With AM05, we obtain for InAlO3 in R3c (on the lattice of BiAlO3) a calculated band gap of 2.0 eV.

With HSE06@PBE, we obtain for SnCN2H5Br3 in Amm2, orthorhombic a calculated band gap of 1.4 eV.

Calculations on PbZnSnSe4 in I-4, tetragonal (-1% uniaxial strain along [001]) with r²SCAN+rVV10 yield a calculated band gap of 0.8 eV.

With r2SCAN, we obtain for SnGe2S3 in P4/mmm, tetragonal a calculated band gap of 0.0 eV.

Calculations on Cd5SeTe4 in R3m, rhombohedral (-0.8% biaxial strain in the (0001) plane) with revPBE yield a calculated band gap of 0.5 eV. Experiment gives unstrained Cd5SeTe4 (alloy, F-43m) a band gap of 1.43 eV (photoluminescence).

With LDA, we obtain for Ta2WGe6 in C222 (-3% uniaxial strain along [100]) a calculated band gap of 0.0 eV.

With PBEsol, we obtain for ScGaN2 in R-3m, rhombohedral (-0.75% uniaxial strain along [0001]) a calculated band gap of 1.4 eV.

With PBE, we obtain for wadsleyite (magnesium orthosilicate) a calculated band gap of 4.7 eV. Experimentally, Mg2SiO4 (forsterite, Pnma) has a band gap of 8.4 eV (single crystal).

With revTPSS, we obtain for cubic calcium ruthenium trioxide (on the lattice of SrRuO3) a calculated band gap of 0.0 eV. In experiments on unstrained CaRuO3 (Pnma), the band gap is 0 eV (a metal, no gap).

With LDA, we obtain for WMo3N2 in Imm2, orthorhombic a calculated band gap of 0.0 eV.

Calculations on ZnO (zinc oxide) in R-3m, rhombohedral with r²SCAN+D3(BJ) yield a calculated band gap of 1.6 eV. Experiment gives ZnO (P63mc) a band gap of 3.37 eV (powder, 10 K, photoluminescence).

Calculations on BaAl2HfO6 in P4/mmm, tetragonal with HSE06@PBE yield a calculated band gap of 3.8 eV.

Calculations on Al2PSb in R3m, rhombohedral (-1% biaxial strain in the (0001) plane) with HSE06 yield a calculated band gap of 1.1 eV.

With PBEsol, we obtain for Ni3Ag3In2 in R3m, rhombohedral (at 3 GPa) a calculated band gap of 0.0 eV.

Calculations on NiAs2 (nickel diarsenide) in Pnnm, orthorhombic (on the lattice of CuAs2) with PBE yield a calculated band gap of 0.0 eV. In experiments on unstrained NiAs2 (β, rammelsbergite, marcasite type, Pnnm), the band gap is 0.05 eV (ceramic, thermal gap, approximate, from data at 400-500 K, resistivity vs temperature).

With r²SCAN+rVV10, we obtain for Be12Ta in I4/mmm a calculated band gap of 0.0 eV. Measurements on it find a band gap of 0 eV (metallic, no gap).

Calculations on HfCoNiSi2 in I-4m2 (-1.5% biaxial strain in the (100) plane) with PBEsol yield a calculated band gap of 0.0 eV.

With HSE06, we obtain for K2TaSbO6 in Fm-3m, cubic a calculated band gap of 4.4 eV.

Calculations on GeSi2O6 in C222, orthorhombic (-0.8% uniaxial strain along [100]) with LDA yield a calculated band gap of 4.2 eV.

With WC, we obtain for zincblende gallium nitride a calculated band gap of 1.7 eV. In experiments on GaN (F-43m), the band gap is 3.27 eV (sphalerite).

With LDA, we obtain for PtS2 (platinum disulfide) in P-3m1, trigonal (+3% uniaxial strain along [1-100]) a calculated band gap of 0.0 eV. In experiments on unstrained PtS2 (P-3m1), the band gap is 0.95 eV (layer-type structure).

With HSE06@PBE, we obtain for MgZn2O3 in Cm a calculated band gap of 3.4 eV. Experimentally, MgZn2O3 (alloy, P63mc) has a band gap of 3.99 eV (film, optical transmission).

With r²SCAN+D3(BJ), we obtain for MgAl2SnO6 in P-3m1 a calculated band gap of 0.4 eV.

With RPBE, we obtain for LiIn3As2Se2 in P-4m2, tetragonal a calculated band gap of 0.5 eV.